Q: What does r2SCAN give for Mn2Co4GaPb in R-3m?
A: The net magnetization is 1.23 μB per atom.

Task: estimate the WC result for cubic TiRh3 in Pm-3m, No. 221.
Answer: electronic density of states near the Fermi level (within about 0.2 eV) 0.868 states/eV per atom and mean carrier speed at the Fermi energy 4.213 10⁵ m/s

Q: What does MACE-MPA-0 (machine-learned potential) give for trigonal Mg2ZnO3 in P-3m1, No. 164 (uniaxially strained by -0.8% along [1-100])?
A: The cell volume per atom is 9.8 Å³ per atom.

Task: estimate the WC result for cubic CsRbYTlCl6 in F-43m, No. 216.
Answer: calculated direct band gap 3.890 eV

Task: estimate the PBEsol result for wurtz-stannite Li2CdSnS4 (+1.2% (001) biaxial strain).
Answer: calculated direct band gap 1.844 eV
Experiment gives unstrained Li2CdSnS4 (Pmn21) an optical gap of 3.26 eV (diffuse-reflectance spectroscopy).

Q: What does LAK give for cubic Ru3Al in Fm-3m, No. 225 (pressure: 12 GPa)?
A: The electronic density of states near the Fermi level (within about 0.2 eV) is 0.689 states/eV per atom, the mean carrier speed at the Fermi energy is 3.144 10⁵ m/s, the DOS spin polarization near EF is 65.38 % and the maximum local spin moment is 1.726 μB.

Q: What does PET-OMat-S (machine-learned potential) give for Cu6SbAsSe8 in Amm2 (+1.5% biaxial strain in the (001) plane)?
A: The cell volume per atom is 22.9 Å³ per atom.

Task: estimate the SevenNet-0 (machine-learned potential) result for tetragonal PbSi4Ge5 in I-4m2, No. 119.
Answer: cell volume per atom 24.1 Å³ per atom

Task: estimate the SCAN result for hexagonal Co4InBi in P-6m2, No. 187.
Answer: net magnetization 0.93 μB per atom

Q: What does revPBE give for orthorhombic ordered ZnS0.5Se0.5 in Pmn2_1, No. 31 (remark: without LO-TO splitting)?
A: The highest Γ-point phonon frequency is 290 cm⁻¹.

Q: What does PBEsol give for monoclinic Ti3GeO8 in C2, No. 5?
A: The mean Ti-site bond distance (CN = 4) is 1.802 Å.

Q: What does LDA give for tetragonal ordered Al0.75Ga0.25Te in I422, No. 97 (pressure: 1.5 GPa)?
A: The cell volume per atom is 25.4 Å³ per atom.

Q: What does r2SCAN+rVV10 give for tetragonal ZnSn3O4 in P4mm, No. 99 (pressure: 4.5 GPa)?
A: The lattice constant a is 3.776 Å, the cell length c is 8.552 Å, the density is 6.612 g/cm^3, the avg. NN distance rNN is 2.111 Å, the shortest bond length from Sn to its first coordination sphere is 2.180 Å and the maximum distance from Sn to its first-shell neighbors is 2.225 Å.

Task: estimate the SevenNet-0 (machine-learned potential) result for tetragonal ordered Hf0.5Ti0.5O2 in I4_1/amd, No. 141.
Answer: ΔHf -3.17 eV per atom
When HfTiO4 (orthorhombic alpha-PbO2 type, disordered, Pbcn) is measured, the formation enthalpy is -2034 kJ/mol (powder, 298 K, oxide-melt solution calorimetry with tabulated oxide enthalpies).

Q: What does LDA give for rhombohedral AsFeO3 in R3m, No. 160 (under +6.75% shear between [1-100] and [0001])?
A: The electron band mass is 4.33 m_e.

Task: estimate the PET-OMAD-S (machine-learned potential) result for monoclinic Cd6SSe2Te3 in Cm, No. 8.
Answer: lowest optical-branch frequency at the BZ center (negative for an imaginary mode) 26.37 cm⁻¹

Q: What does SevenNet-0+D3(BJ) (machine-learned potential) give for orthorhombic Sb2CO5 in Imm2, No. 44?
A: The lowest optical-branch frequency at the BZ center (negative for an imaginary mode) is -238.4 cm⁻¹.

Task: estimate the PBEsol result for monoclinic VReS2Te2 in Pm, No. 6.
Answer: calculated energy band gap 0.00 eV

Task: estimate the PBE result for hexagonal diamond (C).
Answer: lowest optical-branch frequency at the BZ center (negative for an imaginary mode) 526.2 cm⁻¹

Task: estimate the CHGNet 0.3.0 (machine-learned potential) result for rhombohedral Be3Ti in R-3m, No. 166 (under uniaxial strain of +2.4% in the [11-20] direction, other dimensions fixed).
Answer: E_strained − E_unstrained 3.721 meV/atom and applied uniaxial stress (σ > 0 for tension) 4.773 GPa

Q: What does HSE06 give for Al4PAs3 in Amm2 (+2.25% biaxial strain in the (001) plane)?
A: The calculated energy band gap is 1.91 eV.

Q: What does PBEsol give for LaYAl2O6 in I-42m?
A: The calculated direct band gap is 3.614 eV.

Task: estimate the GFN1-xTB (tight binding) result for WC-type VN in P-6m2 (+1% uniaxial strain along [1-100]) (remark: without LO-TO splitting).
Answer: highest Γ-point phonon frequency 402 cm⁻¹

Task: estimate the PBE result for rhombohedral ordered Na0.5Li0.5NbO3 in R3, No. 146.
Answer: cell volume per atom 11.8 Å³ per atom